Simulation summary

With HISS+SOC, we obtain for W5VN6 in P3m1 a volume per atom of 11.2 Å³/atom. Calculations on Mg2ZrAu in I4/mmm with EAM (force field) (remark: doubtful: it relaxed to a cell whose proportions differ from the given one's by over 8%) yield an elastic constant C44 of 56.34 GPa, a Poisson's ratio νH in the Hill approximation of 0.384, an aggregate compressional wave velocity VP of 4.255 km/s, a transverse elastic wave velocity in the polycrystal of 1.845 km/s and a Debye temperature (elastic) of 226.9 K. Calculations on rhombohedral MnPd₂Al₄ in No. 166 (using the MnNi₂Al₄ cell parameters) with GGA-PBEsol yield a net magnetization of 0.20 Bohr magnetons per atom. With rev-vdW-DF2, we obtain for rhombohedral CuSnAs in No. 166 a D(E) averaged from about 0.2 eV below to about 0.2 eV above EF of 0.337 states/eV per atom. Calculations on tetragonal BaSr₄Mg₄ in No. 139 with GGA-PBEsol yield a volume per atom of 38.6 Å³/atom. With mBJ, we obtain for rhombohedral LiAlS₂ in No. 166 an effective mass of electrons of 0.52 m0. Calculations on cubic LaPd₂Sb in No. 225 with HSE yield a D(E) averaged from about 0.2 eV below to about 0.2 eV above EF of 0.203 states/eV per atom and a mean carrier speed at the Fermi energy of 5.651 10⁵ m/s. With r2SCAN+rVV10, we obtain for tetragonal Pb₄Ga₄GeS₁₂ in No. 114 (biaxially strained by +2.4% in the (001) plane) a volume per atom of 24.1 Å³/atom. In experiments on unstrained Pb4Ga4GeS12 (P-421c), the volume is 23.43 Å³/atom (293 K, diffraction). Calculations on trigonal VMo₃Se₇Te in No. 156 with r2SCAN+D3(BJ) yield a net magnetization of 0.08 Bohr magnetons per atom. Calculations on tetragonal BaCoGa₆ in No. 123 with optB88-vdW (remark: doubtful: it includes the strain energy of another functional's geometry) yield a formation energy per atom of -0.33 eV atom⁻¹. With DFT-LDA, we obtain for tetragonal MnCo₂PtNi₄ in No. 123 an elastic constant C13 of 175.7 GPa, an elastic constant C33 of 330.6 GPa, an elastic constant C44 of 153.0 GPa, a largest local spin magnetic moment μ_spin of 2.457 μ_B, a magneto-crystalline anisotropy energy per atom (positive values indicate an easy axis) of -0.635 meV per atom and a Ku of -9.415 MJ/m³. With SevenNet-l3i5 (machine-learned potential), we obtain for orthorhombic CsMg₂Cd₂As₃ in No. 47 a B0 of 21 GPa. Calculations on tetragonal Pb₃GeS₂SeTe in No. 107 with SCAN+rVV10 yield a directional harmonic mean hole mass ⟨1/mh*⟩⁻¹ of 0.326 m0. Calculations on Co5AgAl6 in Cmmm with PBEsol+DMFT yield a max. long-lived d moment (PM state) of 0.338 μ_B, an instantaneous d-shell moment (maximum over sites) of 1.360 μ_B and a mass enhancement m*/m of 1.625. With HSE, we obtain for CrS in P63/mmc (+1.2% biaxial strain in the (0001) plane) a D(E) averaged from about 0.2 eV below to about 0.2 eV above EF of 0.507 states/eV per atom and a largest local spin magnetic moment μ_spin of 3.076 μ_B. Measurements on unstrained CrS (monoclinic, C2/c) find an ordered moment of 3.4 μB (for Cr, neutron diffraction). With optB86b-vdW, we obtain for Ta2MnSe4 in C2/m (spins up-up-down) a D(E) averaged from about 0.4 eV below to about 0.4 eV above EF of 0.403 states/eV per atom, a spin polarisation in the vicinity of the Fermi level of 0.65 %, a largest local spin magnetic moment μ_spin of 3.936 μ_B and a relative total energy (ferromagnetic start = 0) of -43.76 meV per Mn atom. With r²SCAN, we obtain for rhombohedral BaVF₆ in No. 166 a net magnetization of 0.12 Bohr magnetons per atom. Calculations on hexagonal Ir₆Ge₂Si in No. 189 with r²SCAN yield a volume per atom of 14.0 Å³/atom. With PBEsol+SOC, we obtain for rhombohedral Ti₃VS₆ in No. 148 a D(E) averaged from about 0.2 eV below to about 0.2 eV above EF of 0.578 states/eV per atom, a largest local spin magnetic moment μ_spin of 1.485 μ_B and a largest single-atom μ_orb (magnitude) of 0.032 μ_B. Calculations on tetragonal Y₂Pd₂O₅ in No. 84 with GGA-PBEsol yield a directional harmonic mean hole mass ⟨1/mh*⟩⁻¹ of 2.916 m0, an isotropic shear modulus μ (Hill approximation) of 50.86 GPa, a modulus of elasticity (Hill average) of 137.8 GPa, an elastic constant C11 of 229.4 GPa and an elastic constant C12 of 110.3 GPa. Calculations on Cd3SnS3Se in P4/mmm with PET-MAD-S 1.6 (machine-learned potential) yield a volume per atom of 21.8 Å³/atom. With r2SCAN+SOC, we obtain for tetragonal SrMgPd₂Hg in No. 119 a D(E) averaged from about 0.2 eV below to about 0.2 eV above EF of 0.358 states/eV per atom. With SOGGA, we obtain for GaB2NP2 in P3m1 a formation energy per atom of -0.47 eV atom⁻¹. With r²SCAN, we obtain for tetragonal BaYCuNiO₅ in No. 99 a 589 nm reflectivity of 43.17 %, an index of refraction at 589 nm of 1.387, an index of refraction at 193 nm of 1.960 and an extinction coefficient k at 193 nm of 0.463. Calculations on triclinic MoWCr₁₀ in No. 2 with HSE yield a D(E) averaged from about 0.4 eV below to about 0.4 eV above EF of 0.449 states/eV per atom. Calculations on orthorhombic NbRu₂CoAl₂ in No. 51 with HSE yield a volume per atom of 13.6 Å³/atom. With HSE, we obtain for tetragonal InGa₆P₇ in No. 119 a calculated direct band gap of 2.237 eV. Calculations on trigonal HfZr₂C₂ in No. 156 with r2SCAN-L yield a D(E) averaged from about 0.2 eV below to about 0.2 eV above EF of 0.251 states/eV per atom. Calculations on orthorhombic Sr₂Ca₂SiGe in No. 74 (+3% biaxial strain parallel to (001), zero out-of-plane strain) with r²SCAN yield an effective mass of electrons of 0.34 m0. Calculations on cubic SbTe in No. 225 with r²SCAN yield a D(E) averaged from about 0.2 eV below to about 0.2 eV above EF of 0.612 states/eV per atom and a mean carrier speed at the Fermi energy of 13.98 10⁵ m/s. Calculations on BaSrAu3Al4As in Pmm2 with HSE yield a volume per atom of 22.1 Å³/atom. Calculations on rhombohedral Ca₃MgC₄N₈ in No. 166 with HSE yield an effective mass of electrons of 0.59 m0.